Simulation summary

| Formula | Space group | System | Method | Remark | Result | measured |
|---|---|---|---|---|---|---|
| Cu₆MnMo | P-6m2 | - | N12 | not the ground state | computed E_gap 0.0 eV | - |
| Pb₃S₂Se₂Sn | Pmm2 | +1% strain applied along the [100] axis | mBJ | - | computed E_gap 0.6 eV | - |
| calcium thioaluminate (CaAl₂S₄) | I422 | - | LDA | - | computed E_gap 3.2 eV | CaAl2S4 (Fddd): band gap 4.83 eV (single crystal, 13 K, optical absorption) |
| CuFeNi₆ | P4/mmm | - | PBEsol | without LO-TO splitting | highest-frequency Γ mode without LO–TO splitting 298 cm-1 | - |